Computed values

We ran r²SCAN on potassium monoferrite in R3̄m, #166 and found that its mean atomic volume is 12.4 Å^3/atom. In the lab, KFeO2 (Pbca) shows a volume of 15.55 Å³/atom (diffraction). When perovskite YTiO3 in Pnma is calculated with r²SCAN, the maximum on-site magnetic moment is 0.65 μ_B, the saturation magnetization is 0.20 T and the ferromagnetic stabilization energy relative to the lowest competing magnetic order is 10 meV per magnetic atom. Measurements on it find an ordered moment of 0.753 μB (for Ti, the component along the 7.6 Å axis, at 2 K, by neutron diffraction, on a powder) and a saturation moment per atom of 0.166 μB (single crystal). When UEu₂CaN₄ in I4/mmm, #139 is calculated with r²SCAN, the volumetric mass density is 8.42 g/cm3, the crystal binding energy relative to isolated atoms is 5.35 eV per atom and the density of states at the Fermi energy is 1.26 per eV per atom. When Pt₃NdSi₂ in Imma, #74 is calculated with r²SCAN, the volumetric mass density is 12.56 g/cm3, the ΔE vs. competing phases is 159 meV atom⁻¹ and the density of states at the Fermi energy is 0.42 per eV per atom. We ran r2SCAN+D4 on AgAlAsCl7 in P63mc and found that its volumetric mass density is 2.70 g/cm3 and its ΔE vs. competing phases is 38 meV atom⁻¹. We ran r2SCAN+U+rVV10 on FeAg₂Br₄ in Pmn2₁, #31 and found that its mean atomic volume is 28.7 Å^3/atom. We ran r²SCAN on Ba3GeSi2O9 in Amm2 and found that its formation energy is -2.92 eV per atom. We ran HSE on RhSeI in P63mc and found that its calculated minimum direct band gap is 1.51 eV. When TlCrO2 in R-3m is calculated with r²SCAN, the volumetric mass density is 9.10 g/cm3, the ΔE vs. competing phases is 109 meV atom⁻¹, the crystal binding energy relative to isolated atoms is 4.48 eV per atom and the density of states at the Fermi energy is 0.31 per eV per atom. We ran r2SCAN+rVV10 on V₃Ra₂K₂F₁₂ in P3̄m1, #164 and found that its formation energy is -3.41 eV per atom. We ran r²SCAN on La3Re2O10 in C2/m and found that its mean atomic volume is 13.3 Å^3/atom. Experimentally, it has a volume of 13.31 Å³/atom (diffraction). When Ba2YOsO6 in Fm-3m is calculated with r²SCAN, the volumetric mass density is 7.36 g/cm3, the ΔE vs. competing phases is -101 meV atom⁻¹ and the crystal binding energy relative to isolated atoms is 6.11 eV per atom. When boric oxide in C2, #5 is calculated with r²SCAN, the mean atomic volume is 23.6 Å^3/atom. In experiments on B2O3 (P3121), the volume is 9.05 Å³/atom (diffraction). When CoFeN in P4mm is calculated with r²SCAN (remark: the magnetic order is undecided), the total magnetic moment per atom is 0.00 Bohr magnetons per atom. When Zr₂Cl in R3̄m, #166 is calculated with r2SCAN+rVV10, the volumetric mass density is 5.31 g/cm3, the ΔE vs. competing phases is 45 meV atom⁻¹, the crystal binding energy relative to isolated atoms is 5.44 eV per atom and the density of states at the Fermi energy is 0.61 per eV per atom. When aluminum orthophosphate in P3₁, #144 (temperature: 1200) is calculated with PET-MAD corrected by r2SCAN, by classical dynamics at 300 K, the αL(300 K) from MD with a DFT-corrected MLIP is -2.5 ppm/°C. We ran GGA-PBE on NH4BH4 in F-43m and found that its total magnetic moment per atom is 0.00 Bohr magnetons per atom. When Ni₄Li₃P₄ in I4/mmm, #139 is calculated with r²SCAN, the total magnetic moment per atom is 0.00 Bohr magnetons per atom. When Cu₂FeTi₂ in I4/mmm, #139 is calculated with GGA-PBEsol (remark: the magnetic order is undecided), the total magnetic moment per atom is 0.06 Bohr magnetons per atom. We ran HSE on AuAgS in Cmcm, #63 and found that its calculated minimum direct band gap is 1.84 eV. We ran r2SCANh on CsRuP₂O₈ in C2/m, #12 and found that its formation energy is -2.02 eV per atom. We ran r2SCAN+U on double perovskite barium indium tantalate and found that its mean atomic volume is 14.3 Å^3/atom. When KCdMn2O8 in R-3 is calculated with r²SCAN, the volumetric mass density is 3.79 g/cm3, the crystal binding energy relative to isolated atoms is 4.02 eV per atom and the density of states at the Fermi energy is 0.50 per eV per atom. When K₄Rb₂O₃ in C2/m, #12 is calculated with r²SCAN, the volumetric mass density is 3.02 g/cm3, the ΔE vs. competing phases is 6 meV atom⁻¹ and the crystal binding energy relative to isolated atoms is 2.62 eV per atom.